First-principles data

When α-AgF2 [Pbca] is calculated with DFT (LDA), the volume per atom is 13.0 Å³ per atom. Measurements on it find a volume of 13.59 Å³/atom (diffraction).
When Zr$_6$AlSiC$_4$ [P$\bar{6}$m2] is calculated with PET-OMat-S (machine-learned potential), the volume per atom is 15.6 Å³ per atom.
When ZnTiIr$_2$ [Fm$\bar{3}$m] is calculated with DFT (r2SCAN), the volume per atom is 14.1 Å³ per atom.
When Ga$_5$AlN$_6$ [P3m1] (-1.5% biaxial strain parallel to (0001)) is calculated with DFT (r2SCAN), the volume per atom is 11.0 Å³ per atom.
When Li$_2$MgMnF$_7$ [Ima2] is calculated with PBE+U, the volume per atom is 12.3 Å³ per atom.
When LaYAl$_2$O$_6$ [Imm2] is calculated with DFT (LDA), the volume per atom is 10.2 Å³ per atom.
When HfTiNbN$_3$ [I4mm] is calculated with DFT-PBEsol, the volume per atom is 10.5 Å³ per atom.
When Hf$_3$Zr$_2$CN$_4$ [Immm] is calculated with DFT-PBEsol, the volume per atom is 11.7 Å³ per atom.